Simulation summary

At the PBE level, the (100) facet of monoclinic Al4GaN5 in #12 (4.2 Å film) shows a calculated energy band gap of 0.00 eV.
As measured, bulk RbCl (Fm-3m) has a band gap of 8.29 eV. According to vdW-DF-cx, the (001) facet of B1 rubidium chloride (13.1 Å film) has a calculated energy band gap of 5.29 eV.
As measured, Rb2SnCl6 (Fm-3m) has an optical gap of 4.42 eV (powder, diffuse reflectance). At the PBE0@PBE level, vacancy-ordered double perovskite Rb2SnCl6 in Fm-3m shows a calculated energy band gap of 4.63 eV.
As measured, bulk LaRhGe3 (I4mm) has a band gap of 0 eV (a metal, no gap). At the r2SCAN+rVV10 level, the (100) surface of LaRhGe3 in I4mm (4.4 Å film) shows a calculated energy band gap of 0.00 eV.
At the PBEsol level, tetragonal VHfO4 in #113 shows a calculated energy band gap of 0.00 eV.
Measurements on Ag (Fm-3m) find a band gap of 0 eV (a metal, no gap). According to PBE, body-centered cubic silver has a calculated energy band gap of 0.00 eV.
At the PBE level, trigonal MnCrTe2 in #164 shows a calculated energy band gap of 0.00 eV.
According to HSE06@PBE, monoclinic In5GaBAlP8 in #6 has a calculated energy band gap of 1.14 eV.
According to LDA, a two-dimensional structure of orthorhombic SnPbO2 in #74 (2 layers) has a calculated energy band gap of 1.40 eV.
At the HSE06@PBE level, the (001) facet of CaC2-type barium peroxide (3.4 Å film) shows a calculated energy band gap of 4.38 eV.
At the HSE06@PBE level, MgCdSSe in P3m1 shows a calculated energy band gap of 2.35 eV.
According to PBE, monoclinic Zn5Mg3S8 in #6 has a calculated energy band gap of 2.57 eV.
Measurements on bulk GeSe2 (amorphous) find an optical gap of 2.2 eV (optical absorption). According to optB86b-vdW, a two-dimensional structure of trigonal germanium diselenide (GeSe2) in #164 (4 layers) has a calculated energy band gap of 0.00 eV.
According to PBEsol, orthorhombic Ti2ZrHfO8 in #47 has a calculated energy band gap of 1.94 eV.
According to rSCAN, Bi4SSe3Te2 in C2/m (remark: doubtful: the gap is so narrow that the bands may be crossed or inverted) has a calculated energy band gap of 0.13 eV.
According to HSE06@PBE, a two-dimensional structure of bismuth chloride (BiCl3) has a calculated energy band gap of 4.29 eV.
At the LDA level, a two-dimensional structure of trigonal SnTi3S8 in #164 (2 layers) shows a calculated energy band gap of 0.00 eV.
At the HSE06@PBE level, orthorhombic TlAgTe in #62 shows a calculated energy band gap of 1.09 eV.
At the HSE06+D3(BJ) level, Y2ScAlO6 in R3 shows a calculated energy band gap of 6.47 eV.
At the LDA level, rhombohedral B2NP in #160 shows a calculated energy band gap of 0.15 eV.
According to WC, rhombohedral MnAsO3 in #160 has a calculated energy band gap of 0.00 eV.
At the PBE+D2 level, Mg3TeO6 in R-3 shows a calculated energy band gap of 3.13 eV.
At the PBE level, tetragonal Al4NiCoRh2 in #123 shows a calculated energy band gap of 0.00 eV.
Experimentally, bulk PbS (cubic, Fm-3m) has a band gap of 0.41 eV (298 K). At the AM05 level, the (001) facet of B1 lead sulfide (12.0 Å film) shows a calculated energy band gap of 1.23 eV.